First-principles data

Within r2SCAN meta-GGA, Sr2Pd2Cd (Immm) is found to have a phonon-limited resistivity at 300 K along the best direction of 8.71 μΩ cm, a ratio of the highest to the lowest resistivity by direction of 1.85, a phonon-limited resistivity at 77 K by Ziman's formula in r2SCAN of 2.43 μΩ cm, a rise of the phonon-limited resistivity with temperature at 300 K in r2SCAN of 0.344 % per K, a Drude lifetime of the electrons at 300 K in r2SCAN of 19.1 fs and a plasma energy in r2SCAN of 4.69 eV.
Na3Ir(NO2)6 (R-3m) was studied in r2SCAN meta-GGA, where its volume equals 12.2 Å³ per atom. When it is measured, the volume is 12.34 Å³/atom (diffraction).
Within the static χ⁽²⁾, static, by perturbation theory, stibioclaudetite (SbAsO3) is found to have a largest static d for like polarisations of 0.00 pm/V and a powder-averaged static d of 0.00 pm/V.
CoSn2 (cobalt distannide) (#225) was studied in r2SCAN meta-GGA, where its energy of formation equals 0.06 eV per atom.